Calculated properties

1. Mn2Zn5 (space group C2/c, #15): DFT (r2SCAN) maximum integrated spin magnetization within an atomic sphere 3.73 μB, energy by which the best altermagnetic configuration is favored over the best non-altermagnetic one -43 meV per magnetic atom
2. Tl3CeBr6 (space group P2_1/c, #14): r²SCAN+U theoretical direct band gap 2.13 eV, theoretical energy gap including spin-orbit interaction 2.04 eV
3. K3PaSn2Te6 (space group C2/m, #12): r²SCAN+rVV10 number of 3p electrons per potassium atom in filled states 6.0, occupied K 3p band centre relative to the VBM -14.12 eV, number of 6d electrons per protactinium atom in filled states 2.9, number of 5f electrons per protactinium atom in filled states 1.7, occupied Pa 5f band centre relative to the VBM -1.07 eV, number of 5s electrons per tin atom in filled states 1.9
4. V8Cr2Ir (space group C2/m, #12): DFT (r2SCAN) small-sphere absorption in water over the 400–700 nm range 9.3 μm²/μm³, small-sphere absorption in water over the 700–1350 nm range 3.6 μm²/μm³
5. BaMg3Ga (space group P2_1/m, #11): DFT (r2SCAN) average QTAIM charge of Ba 0.99 e, average QTAIM charge of Mg 0.73 e, average QTAIM charge of Ga -3.18 e
6. anti-Th3P4-type La4Bi3: r²SCAN+rVV10 net magnetic moment μ 0.37 μB per atom
7. Nb2Zn3Ga3 (space group Pmmm, #47): DFT (r2SCAN) average QTAIM atomic volume of Nb 15.5 Å³, average QTAIM atomic volume of Zn 14.1 Å³, average QTAIM atomic volume of Ga 15.8 Å³
8. NbW2Mo8 (space group C2/m): DFT (r2SCAN) formation energy per atom -0.04 eV per atom
9. Fe2Ge (space group Pnma, #62): DFT (r2SCAN) average QTAIM atomic volume of Fe 11.4 Å³, average QTAIM atomic volume of Ge 15.3 Å³
10. ZnIn5Se8 (space group F-43m, #216): r²SCAN+rVV10 average QTAIM charge of Zn 0.83 e, average QTAIM charge of In 1.18 e, average QTAIM charge of Se -0.84 e
11. BaCrSi4O10 (space group P4/ncc): r²SCAN+U hole effective mass m_h* in the (001) plane 34 m₀
12. LaMn2C3 (space group Cmcm, #63): DFT (r2SCAN) ħω_p 1.61 eV, rms Fermi velocity ⟨v_F²⟩^(1/2) 2.37 ×10⁵ m/s, product of resistivity and mean free path 49.5 ×10⁻¹⁶ Ω m², ω_p,min 0.79 eV, max. plasma freq. 2.18 eV, ρ_0λ along the best axis 27.4 ×10⁻¹⁶ Ω m²
13. lithium azide (space group C2/m, #12): DFT (r2SCAN) B_0 40 GPa; vs measured: bulk modulus 19.1 GPa (equation of state)
14. Cu3(PO4)2 (space group P21/c): DFT (r2SCAN) distance between the nearest phosphorus and oxygen atoms 1.51 Å, distance between the nearest copper and oxygen atoms 1.93 Å
15. K2CrO3(SO4) (space group P2_1/c, #14): hybrid DFT (HSE06) theoretical direct band gap 4.03 eV, theoretical energy gap including spin-orbit interaction 4.03 eV
16. Rb3Pb2PuS6 (space group C2/m, #12): r²SCAN+rVV10 conduction-band density-of-states effective mass 17 m₀, conduction band effective density of states N_c at room temperature 1.7e+21 per cm³, energy separation to the next conduction band of the same spin 0.09 eV, hole effective mass 1.2 m₀, effective hole mass for density of states calculations 2.6 m₀, effective density of states in the valence band at room temperature 1.1e+20 per cm³
17. MgNpCl6 (space group R-3, #148): r²SCAN+rVV10 saturation magnetisation μ_0M_s 0.17 T
18. V2NiPd (space group P4/mmm): DFT (r2SCAN) ħω_p 4.36 eV, rms Fermi velocity ⟨v_F²⟩^(1/2) 3.16 ×10⁵ m/s, product of resistivity and mean free path 8.78 ×10⁻¹⁶ Ω m², ω_p,min 4.02 eV, max. plasma freq. 4.98 eV, ρ_0λ along the best axis 7.13 ×10⁻¹⁶ Ω m²
19. C15H14FNO2 (space group C2): r²SCAN+rVV10 volume per atom 9.1 Å^3/atom
20. Sc2ZrRh4Zn (space group R-3m, #166): DFT (r2SCAN) average QTAIM atomic volume of Sc 9.8 Å³, average QTAIM atomic volume of Zr 12.6 Å³, average QTAIM atomic volume of Rh 20.6 Å³, average QTAIM atomic volume of Zn 13.1 Å³
21. MgGa2Al6 (space group C2/m, #12): DFT (r2SCAN) CIELAB lightness 96, CIELAB a* 0.00, color parameter b* -1, chroma C* 1
22. Ta3V8W (space group P3m1, #156): DFT (r2SCAN) CIELAB lightness 83, CIELAB a* -1, color parameter b* 0.00, chroma C* 1
23. OI-hafnia: r²SCAN shifted to the HSE06 gap refractive index n along [100] at λ = 589 nm 2.11, refractive index at 589 nm for light polarized along b 2.16, refractive index along the c axis at 589 nm 2.13; vs measured: HfO2 (phase not stated): refractive index 1.95 (infrared), refractive index 2.122 (at 589 nm)
24. Ag5Br5F2 (space group C2/m, #12): DFT (r2SCAN) formation energy per atom -0.65 eV per atom